DFT results

Compound & Symmetry & System & Theory & Remark & Result & experimental value \\
\hline
Mn2NiZnC & P4/mmm & - & PET-OMat-S (machine-learned potential) & - & lowest optical phonon at the zone centre (negative if imaginary) 135.7 cm⁻¹ & - \\
Hf₂CN & C2/m, monoclinic & P = 1.5 GPa & LAK & - & density of states within about 0.2 eV of the Fermi level 0.205 states/eV per atom & - \\
xenotime erbium(III) phosphate & - & - & PBEsol & - & formation energy -2.95 eV/atom & formation enthalpy -1985 kJ/mol (powder, 298 K, oxide-melt drop solution calorimetry) \\
Pb₅HgS₆ & C2/m, monoclinic & under biaxial strain of +1.6% in the (001) plane & HSE06 & - & mean electron effective mass 0.22 m_e & - \\
C₆H₄ClN₃ & P1̄, triclinic & P = 1 GPa & r2SCAN+D3(BJ) & doubtful & mean electron effective mass 3.34 m_e & - \\
Co₄Ni₃Ga & I4/mmm, tetragonal & - & PBEsol & - & formation energy -0.07 eV/atom & - \\
CrSn₂TaO₈ & Immm, orthorhombic & - & HSEsol & - & calculated band gap 3.08 eV & - \\
MnN₂Se₂ & C2/m, monoclinic & UUD spin structure & PBEsol+SOC & - & net magnetic moment 0.19 μB/atom & - \\
TiPtRu₂ & P2₁/m, monoclinic & - & HSE12s & - & density of states within about 0.2 eV of the Fermi level 0.669 states/eV per atom & - \\
Ta₅Bi & Cmmm, orthorhombic & keeping the Zr₅Bi lattice & HSE06 & - & density of states within about 0.2 eV of the Fermi level 0.814 states/eV per atom & - \\
Ti₂Co₃NiAl₁₀ & Amm2, orthorhombic & under uniaxial strain of -0.8% in the [010] direction & HSE06 & - & volume 13.4 Å³/atom & - \\
Sc₂SeTe₂ & R3̄m, rhombohedral & under biaxial strain of +0.8% in the (0001) plane & HSE06 & - & calculated smallest direct gap 1.855 eV & - \\
ScNbZr₆ & P6̄m2, hexagonal & - & PET-OMat-S (machine-learned potential) & without LO-TO splitting & highest zone-center phonon frequency 207 cm-1 & - \\
La₂Hg₆SiGe & Amm2, orthorhombic & - & PBEsol & - & density of states within about 0.2 eV of the Fermi level 0.313 states/eV per atom & - \\
Y₂TeO₆ & I4̄2m, tetragonal & - & HSE06 & - & density 5.203 g/cm³; mean distance to the nearest neighbour 2.006 Å; lattice constant a 4.050 Å; lattice constant c 15.62 Å; mean distance from the Te site to its 4 nearest neighbours 1.798 Å & - \\
ThFe2Si2 & I4/mmm & -1.2% uniaxial strain along [100] & r2SCAN & - & density of states within about 0.2 eV of the Fermi level 0.601 states/eV per atom; energy relative to the unstrained cell 1.539 meV/atom; uniaxial stress, positive in tension -2.637 GPa & - \\
Sc₅Sb₄S & Immm, orthorhombic & under uniaxial strain of -1.6% in the [010] direction & PET-MAD-S 1.6 (machine-learned potential) & - & energy relative to the unstrained cell 3.103 meV/atom; uniaxial stress, positive in tension -2.629 GPa & - \\
CrRh₃ & Pm3̄m, cubic & under biaxial strain of +2% in the (001) plane & PBEsol & - & net magnetic moment 0.29 μB/atom & - \\
V₂MoO₈ & Cmm2, orthorhombic & under uniaxial strain of -1.5% in the [100] direction & DD-r2SCANH & - & calculated smallest direct gap 2.852 eV & - \\
W₂CoPt₂Ni & P4mm, tetragonal & - & PBEsol & - & transverse speed of sound in a polycrystal 2.790 km/s; elastic Debye temperature 387.7 K & - \\
CBrN & P4/nmm, tetragonal & - & vdW-DF3-opt1 & - & lowest optical phonon at the zone centre (negative if imaginary) 64.75 cm⁻¹ & - \\
KTlI₂ & R3̄m, rhombohedral & P = 4 GPa & HSE06 & - & change in volume -17.88 % & - \\
LaNiGe & P6₃/mmc, hexagonal & - & AM05 & - & density of states within about 0.2 eV of the Fermi level 1.063 states/eV per atom & - \\
Ir₃Pt₂Ni & C2/m, monoclinic & - & MACE-MPA-0 (machine-learned potential) & without LO-TO splitting & highest zone-center phonon frequency 212 cm-1 & - \\
CsCoTiO4 & Cm & - & r2SCAN & - & net magnetic moment 0.00 μB/atom & - \\
AuAg4NiSn2 & Amm2 & - & r2SCAN & - & calculated band gap 0.00 eV & - \\
Ba2TiGeO6 & P4/mmm & - & MS1 & - & onset of strong absorption (10 per μm) 3.297 eV; reflectance at 589 nm 17.91 %; refractive index at 589 nm 2.467; extinction coefficient at 589 nm 0.000; refractive index at 193 nm 2.079; extinction coefficient at 193 nm 0.546 & - \\
Ba₂Nb₅O₉ & P4/mmm, tetragonal & under biaxial strain of +2.25% in the (100) plane & SevenNet-l3i5 (machine-learned potential) & - & volume 14.3 Å³/atom & unstrained Ba2Nb5O9 (P4/mmm): volume 13.29 Å³/atom (diffraction) \\
orthorhombic molybdenum(VI) fluoride & - & - & evGW0@r2SCAN & - & calculated band gap 8.19 eV & - \\
MgCdZn₄Te₆ & P3m1, trigonal & - & WC & - & volume 30.6 Å³/atom & - \\
magnesium indium selenide (MgIn₂Se₄) & I422, tetragonal & P = 4 GPa & HSE06 & - & calculated smallest direct gap 0.704 eV; median energy of the optical transitions 4.717 eV & - \\
Ge₅Si₂ & R3m, rhombohedral & P = 6 GPa & r2SCAN & - & volume 20.6 Å³/atom & - \\